Computed values

According to r2SCAN, Th2GeTe [R-3m] has a formation energy of -1.18 eV per atom. According to r2SCAN, the (213) surface of Ta3Re4Al [I4/mmm] has an E_vac − E_F of 4.26 eV. According to r2SCAN, Ba2Ca3O(O2)4 [C2] has a modulus of rigidity (G) of 40 GPa and a modulus of elasticity of 103 GPa. According to r2SCAN, AgMnTeO6 [P-31c] has a formation energy of -1.15 eV per atom. At the r2SCAN level, Ba2ZnTeO6 [Fm-3m] shows a calculated electronic band gap of 1.56 eV. Measurements on Ba2ZnTeO6 (12-layer polytype, R-3m) find a band gap of 3.52 eV (powder, UV-visible absorption). At the r2SCAN+rVV10 level, Li2TeO4 (lithium tellurate) [P4122] shows a cell volume per atom of 10.7 Å³/atom. In experiments on it, the volume is 10.82 Å³/atom (diffraction). At the r2SCAN level, Co2AlSi [Fm-3m] shows a formation energy of -0.52 eV per atom. At the PBEsol level, BaIrAs2(010) surface [Cmcm] shows a surface energy of 0.67 J m-2. At the r2SCAN level, Sr5In [P21/c] shows a formation energy of -0.21 eV per atom. According to r2SCAN, LiNi3Sn2(211) surface [Pnnm] (no spin) has an E_vac − E_F of 4.37 eV. According to r2SCAN, CaIn2O4 (calcium indium oxide) [P4122] has a net magnetic moment μ of 0.00 μ_B/atom. At the r2SCAN level, TiTaTc2 [Fm-3m] shows a mean formation energy of a set of vacancies of 3.12 eV.